Simulation summary

Compound & Symmetry & System & Theory & Remark & Result & experimental value \\
\hline
Na3As-type Li3P & - & - & rSCAN & - & hole conductivity effective mass (directional harmonic mean) 0.661 mₑ & - \\
TaHf2N3 & P-6m2, hexagonal & - & PET-MAD-S 1.6 (machine-learned potential) & - & volume 11.4 Å³/atom & - \\
Ga2BP3 & P3m1 & - & HSE06@PBE & - & theoretical E_g (direct) 1.748 eV & - \\
CaCAs2 & R-3m, rhombohedral & - & LDA & doubtful & m_e* 0.95 mₑ & - \\
NbWMo2 & Fm-3m, cubic & - & PBE & - & ΔE_f -0.11 eV atom⁻¹ & - \\
cubic BAs & F-43m, cubic & +3% biaxial strain in the (001) plane, other dimensions held & revPBE & - & m_e* 0.31 mₑ & - \\
layered perovskite Sr2TiO4 & - & - & HSE06 & - & theoretical E_g (direct) 3.614 eV & - \\
3C-SiC & F-43m & - & PET-MAD-S 1.6 (machine-learned potential) & - & E − E_WZ -12.76 meV/atom & - \\
alpha-Ti & P6_3/mmc, hexagonal & at 4.5 GPa & optB88-vdW & doubtful & average electron speed at the Fermi level 2.595 10⁵ m/s & - \\
sphalerite (ZnS) & - & -2.4% uniaxial strain along [111] & PBEsol & - & unit cell dimension a 5.334 Å; density ρ 4.266 g/cm3; average nearest-neighbor distance ⟨d_NN⟩ 2.299 Å; shortest S nearest-neighbour distance 2.299 Å; maximum first-shell S–neighbour separation r_max 2.314 Å; ⟨ε_⊥⟩ 0.615 % & unstrained ZnS (sphalerite, F-43m): a = 5.423 Å (contains 0.16 wt% Fe), density = 4 g/cm³ (specific gravity) \\
NaYSe2 & R-3m, rhombohedral & -2.4% biaxial strain in the (0001) plane & PBEsol & - & volume 24.2 Å³/atom & - \\
cooperite (PtS) & - & -1.5% uniaxial strain along [001] & PBEsol+SOC & - & theoretical E_g (direct) 0.352 eV & PtS (tetragonal, B17, P42/mmc): band gap = 0.64 eV (polycrystal, thermal gap, p-type) \\
MgCNi3 & Pm-3m & at 6 GPa & PBEsol & - & average DOS within approximately ±0.2 eV of the Fermi level 0.850 states/eV per atom; isotropically averaged Drude plasma energy 3.437 eV; mean ρ_0 × λ over crystal directions 10.84 10⁻¹⁶ Ω m² & MgCNi3 (Pm-3m) at ambient pressure: plasma energy = 2.11 eV (polycrystal, 300 K, Drude-Lorentz fit to infrared conductivity) \\
CdCN2 & R-3m, rhombohedral & - & LDA & - & lowest ω_opt(Γ) (< 0 if imaginary) 202.8 1/cm & - \\
CaCuSe2 & P4/mmm, tetragonal & - & PBEsol & doubtful & average DOS within approximately ±0.2 eV of the Fermi level 0.302 states/eV per atom & - \\
TiHfCO & P4/mmm, tetragonal & - & PBE & - & ΔE_f -1.71 eV atom⁻¹ & - \\
galena (PbS) & Fm-3m, cubic & +3.6% biaxial strain in the (001) plane & B3LYP & - & theoretical E_g (direct) 1.615 eV & unstrained PbS (rocksalt, Fm-3m): smallest direct gap = 0.41 eV (300 K, direct) \\
Ta3TiC4 & Pm-3m, cubic & - & PBE & - & volume 11.0 Å³/atom & - \\
PtCuAl2 & P4/mmm, tetragonal & - & PET-OMat-S (machine-learned potential) & - & Hill shear modulus 44.24 GPa; Young's modulus E in the Hill approximation 120.9 GPa; elastic constant C11 231.5 GPa; elastic constant C12 81.88 GPa; elastic constant C13 140.4 GPa; elastic constant C33 170.8 GPa & - \\
hexagonal WC & - & - & revPBE & - & volume 10.6 Å³/atom & volume = 10.32 Å³/atom (diffraction) \\
rock-salt CsCl & - & - & PBE & - & ΔE_f -2.02 eV atom⁻¹ & CsCl (Pm-3m): formation enthalpy = -442.8 kJ/mol (298 K) \\
rock-salt LaP & Fm-3m & - & MS2 & doubtful & average DOS within approximately ±0.2 eV of the Fermi level 0.048 states/eV per atom & - \\
Mg2Ag2SbAs & P-4m2, tetragonal & - & LDA & doubtful: it includes the strain energy of another functional's geometry & mixing energy relative to MgAgSb and MgAgAs in the F-43m structure 14.69 meV/atom & - \\
B2 AuZn & Pm-3m, cubic & +1.6% biaxial strain in the (001) plane & CHGNet 0.3.0 (machine-learned potential) & - & volume 16.3 Å³/atom & unstrained AuZn (Pm-3m): volume = 15.48 Å³/atom (diffraction) \\
ZrNbN & P3m1, trigonal & - & PBEsol & without LO-TO splitting & ω_max(Γ) 524 1/cm & - \\
CoPtNiAl3 & P4mm, tetragonal & - & PBEsol & - & density ρ 8.768 g/cm3; average nearest-neighbor distance ⟨d_NN⟩ 2.496 Å; unit cell dimension a 2.839 Å; c-axis length 9.252 Å; mean distance between the cobalt site and the 14 closest atoms 2.646 Å & - \\
Sc2InN3 & I4/mmm, tetragonal & +1.2% uniaxial strain along [001] & PBEsol & - & bulk modulus 193 GPa & - \\
antiperovskite Ni3CdN & - & +2% biaxial strain in the (001) plane & PBEsol & - & average DOS within approximately ±0.2 eV of the Fermi level 0.669 states/eV per atom; isotropically averaged Drude plasma energy 3.330 eV; in-plane Drude plasma frequency 3.261 eV; intraband plasma frequency ω_p (E ∥ c) 3.464 eV; mean ρ_0 × λ over crystal directions 13.93 10⁻¹⁶ Ω m²; ρλ figure of merit for basal-plane transport 14.90 10⁻¹⁶ Ω m² & - \\
CaHg2 & P6/mmm & - & MS2 & - & average DOS within approximately ±0.2 eV of the Fermi level 0.475 states/eV per atom; average electron speed at the Fermi level 6.388 10⁵ m/s & - \\
Al3P2N & Cmc2_1, orthorhombic & - & PBEsol & - & average distance d_avg from P to the 4 nearest atoms 2.362 Å & - \\
ordered AlP0.5Sb0.5 & R-3m, rhombohedral & - & LDA & - & average DOS within approximately ±0.2 eV of the Fermi level 0.362 states/eV per atom; average electron speed at the Fermi level 8.778 10⁵ m/s & - \\
antifluorite Li2S & Fm-3m & - & LDA & - & volume 14.8 Å³/atom & volume = 15.62 Å³/atom (diffraction) \\